Computed values

HSE06+D3 run on C4H6N4O3Se2 (space group P-1, #2), at a pressure of 1 GPa finished: volume = 10.8 Å³/atom
mBJ run on Nb2Mg3O8 (space group C2/m, #12) finished: electron effective mass = 3.44 m_e
GGA-PBEsol run on IrO2 (space group Pa-3, #205), at a pressure of 10 GPa finished: volume = 9.3 Å³/atom [expt.: IrO2 (P42/mnm) at ambient pressure: volume 10.68 Å³/atom (diffraction)]
r2SCAN meta-GGA run on WGaAlO6 (space group P-31c, #163) finished: bulk modulus = 221 GPa
GGA-PBEsol run on Ga3ZnTi2 (space group Cmmm, #65) finished: lowest optical phonon at the zone centre (negative if imaginary) = 126.7 cm⁻¹
HSE06+D3(BJ) run on InSiTe3 (space group C2/m, #12) finished: computed band gap = 1.10 eV
PET-OMAD-S (machine-learned potential) run on Ga2CdZnBa (space group Imm2, #44) finished: bulk modulus = 48 GPa
r2SCAN meta-GGA run on AuPt3La4 (space group Pmm2, #25) (remark: doubtful: it includes the strain energy of another functional's geometry) finished: formation energy = -1.16 eV/atom
ωB97X run on InKO2 (space group R-3m, #166) finished: volume = 16.9 Å³/atom
vdW-DF-cx run on NbHfN (space group P4/nmm, #129) finished: formation energy = -1.39 eV/atom
HSE06 hybrid DFT run on CoAu7 (space group I4/mmm) finished: density of states within about 0.4 eV of the Fermi level = 0.243 states/eV per atom, largest spin moment on one atom = 2.095 μB
GGA-PBEsol run on Mg2Ba (space group C2/c, #15) finished: density = 2.993 g/cm³, mean distance to the nearest neighbour = 3.291 Å, lattice constant a = 10.25 Å, lattice constant b = 8.683 Å, lattice constant c = 5.470 Å, β of the conventional cell = 122.0 °
r2SCAN+D3(BJ)-ATM run on SiCl2F3At (space group Cmce, #64), at a pressure of 0.5 GPa finished: electron effective mass = 1.33 m_e
r2SCAN meta-GGA run on ZnMg4SeTe4 (space group Imm2) finished: electron effective mass = 0.21 m_e
PBE+U run on Sn2EuSi2 (space group P42mc, #105) finished: formation energy = 0.00 eV/atom
r2SCAN meta-GGA run on La2AsN (space group R-3m, #166) finished: volume = 23.6 Å³/atom